At the SevenNet-l3i5+D3(BJ) (machine-learned potential) level, HgMgSe2 (P63mc) shows a volume of 27.8 Å³ per atom.

According to MEAM (force field), L1₁-ordered PtCu (ε_[0001] = +1%, uniaxial) has an energy relative to the unstrained cell of 0.563 meV/atom and a uniaxial stress, positive in tension of 1.303 GPa.

According to DFT-LDA, WZr2TaSi4 (Pmmm) has a density of states within about 0.2 eV of the Fermi level of 0.573 states/eV per atom.

At the DFT (PBE) level, Sn3Ge3Si4 (Imm2) shows a lattice constant a of 4.142 Å, a lattice constant b of 4.172 Å, a lattice constant c of 29.76 Å, a density of 4.433 g/cm³, a mean distance to the nearest neighbour of 2.512 Å and a shortest distance from Ge to its first shell of neighbours of 2.468 Å.

According to DFT (PBE), Au4Ga4Se6TeS (Amm2) has an energy of formation of -0.22 eV per atom.

According to PET-OMAD-S+D3(BJ) (machine-learned potential), MgZnW2O8 (P2) (-2.4% uniaxial strain along [001]) has an energy relative to the unstrained cell of 4.096 meV/atom and a uniaxial stress, positive in tension of -5.078 GPa.

According to rev-vdW-DF2, boron nitride (Fmm2) (ε_[010] = -3%, uniaxial) has a mean electron mass of 0.46 electron masses.

At the DFT (PBE) level, PtAuNi2Si2 (P3m1) (-0.5% (0001) biaxial strain) shows a density of states within about 0.2 eV of the Fermi level of 0.365 states/eV per atom.

According to DFT-LDA, gamma-HFeO2 (Cmcm) (at 10 gigapascals) (remark: not the ground state) has a density of states within about 0.2 eV of the Fermi level of 0.672 states/eV per atom, a spin polarisation near the Fermi level of -31.15 % and a largest spin moment on one atom of 3.728 μB. In experiments on HFeO2 (Pnma) at ambient pressure, the ordered moment is 4.45 μB (powder, for Fe, neutron diffraction).

At the HSEsol level, TaSe4 (P4/mcc) shows a theoretical band gap of 0.00 eV.

At the SevenNet-0 (machine-learned potential) level, CePbGa2O6 (R32) shows a volume of 12.1 Å³ per atom.

At the PBE+D3(BJ) level, MoWS4 (P-6m2) (+1% (0001) biaxial strain) shows an energy relative to the unstrained cell of 3.112 meV/atom and a mean in-plane stress, positive in tension of 2.821 GPa.

According to HSE06 hybrid DFT, Mn3SnN (Pm-3m) has a largest spin moment on one atom of 3.297 μB. Measurements on Mn3SnN (T1 tetragonal (c/a > 1)) find an ordered moment of 3.5 μB (for Mn, Mn(III) site, approximate, preliminary data, neutron diffraction).

According to DFT (PBEsol), La3Tl (Pm-3m) has a density of states within about 0.2 eV of the Fermi level of 1.491 states/eV per atom and a mean Fermi velocity of 2.781 10⁵ m/s.

At the DFT (PBEsol) level, lanthanum zinc titanate (R-3) (-3% (0001) biaxial strain) (remark: doubtful) shows a mean electron mass of 1.78 electron masses.

At the r2SCAN meta-GGA level, Co3HgC (Pm-3m) shows a net moment of 0.99 μB per atom.